Calculated properties

With DFT (PBEsol), we obtain for the lanthanum manganese iron silicide La₂MnFeSi₂ (space group P4̄m2, No. 115) a density of electronic states g(E) within roughly 0.4 eV on either side of the Fermi level of 0.971 states/eV per atom, a degree of spin polarisation around EF of -39.78 %, a largest on-site spin moment of 1.603 μ_B and a ΔH_mix relative to LaFeSi (P4/nmm) and LaMnSi (P4/nmm) of 12.71 meV per atom.
With rev-vdW-DF2, we obtain for Nb2MoWS4Se4 (space group Pm) a density of electronic states g(E) within roughly 0.4 eV on either side of the Fermi level of 0.511 states/eV per atom and a ΔH_mix relative to NbWS₂Se₂ (Pm) and NbMoS₂Se₂ (Pm) of 4.601 meV per atom.
Calculations on a neutral H interstitial in tantalum tungsten molybdenum phosphide TaWMo₄P₆ (space group Pmm2, No. 25) (24-atom simulation cell) with vdW-DF-cx yield a density of electronic states g(E) within roughly 0.4 eV on either side of the Fermi level of 0.391 states/eV per atom.
Calculations on Au₃Cu₃Sn₂ intermetallic (space group Amm2, No. 38) with DFT (PBE) yield a density of electronic states g(E) within roughly 0.4 eV on either side of the Fermi level of 0.273 states/eV per atom.
With DFT (PBE), we obtain for a B dopant on a C site in GeSiCSn (space group P3m1, No. 156) (doped with 25% boron) a density of electronic states g(E) within roughly 0.4 eV on either side of the Fermi level of 0.121 states/eV per atom.
Calculations on AgCu₂Sn intermetallic (space group P2₁/m, No. 11) with DFT (PBE) yield a density of electronic states g(E) within roughly 0.4 eV on either side of the Fermi level of 0.281 states/eV per atom.
Calculations on Cu₃Zn₂Pd intermetallic (space group P3̄m1, No. 164) with MS2 yield a density of electronic states g(E) within roughly 0.4 eV on either side of the Fermi level of 0.310 states/eV per atom.
With r2SCAN meta-GGA, we obtain for a Bi dopant on a Pb site in PbSiGe₂ (space group Pmn2₁, No. 31) (doped with 25% bismuth) a density of electronic states g(E) within roughly 0.4 eV on either side of the Fermi level of 0.199 states/eV per atom.
Calculations on the manganese arsenide Mn₃As₂ (space group C2/m, No. 12) with DFT (PBE) yield a density of electronic states g(E) within roughly 0.4 eV on either side of the Fermi level of 0.899 states/eV per atom, a degree of spin polarisation around EF of -9.65 % and a largest on-site spin moment of 2.899 μ_B. Experimentally, Mn3As2 (C2/m) has an ordered moment of 4.48 μB (for Mn, give or take 0.13, the largest of four Mn sites, at 3 K, by neutron diffraction, on a powder).
Calculations on Al substituting for Ni (4-fold site) in SrHfNi2Bi2 (space group R3m) (25% Al) with revTPSS yield a density of electronic states g(E) within roughly 0.4 eV on either side of the Fermi level of 0.379 states/eV per atom.
Calculations on Ti₂Ta₂PN₃ (space group I4/mmm, No. 139) with DFT-LDA yield a density of electronic states g(E) within roughly 0.4 eV on either side of the Fermi level of 0.511 states/eV per atom.
Calculations on a Hf dopant on a Zr site in zirconium tantalum aluminum carbide ZrTaAlC (space group P6̄m2, No. 187) (doped with 25% hafnium) with optB88-vdW yield a density of electronic states g(E) within roughly 0.4 eV on either side of the Fermi level of 0.335 states/eV per atom.